Simulation summary

Crystal & Space group & Functional & Volume [Å³/atom] & observed \\
\hline
Ca4MgS5 & Immm & DFT-r2SCAN & 22.1 & - \\
Ti$_{3}$Rh$_{3}$Pt$_{3}$CuPd$_{2}$ & P$\bar{1}$, no. 2 & r2SCAN+SOC & 14.3 & - \\
Ag$_{2}$HgSnSTe$_{3}$ & Cm, no. 8 & SevenNet-0 (machine-learned potential) & 32.4 & - \\
Be$_{2}$Zn$_{2}$STe$_{3}$ & Pmm2, no. 25 & DFT-r2SCAN & 23.2 & - \\
Ti$_{4}$SiBi$_{2}$ & I4/mcm, no. 140 & DFT-PBEsol & 18.8 & - \\
Ti3Sn2N5 & C2/m & DFT-PBEsol & 11.9 & - \\
SnSe & P2$_{1}$/m, no. 11 & r2SCAN+rVV10 & 26.8 & SnSe (Fm-3m): volume 27.27 Å³/atom (diffraction) \\
OsOF3 & Cmcm & rev-vdW-DF2 & 11.9 & - \\
LaCo$_{2}$Ga$_{5}$ & Immm, no. 71 & DFT-PBEsol & 16.4 & - \\
SnZnSSe & R3m & DFT (LDA) & 24.3 & - \\
CaIrAu & Imma, no. 74 & r2SCAN+rVV10 & 19.0 & - \\
Sr$_{3}$CoC$_{3}$P$_{3}$ & P6$_{3}$/m, no. 176 & r2SCAN+rVV10 & 22.1 & - \\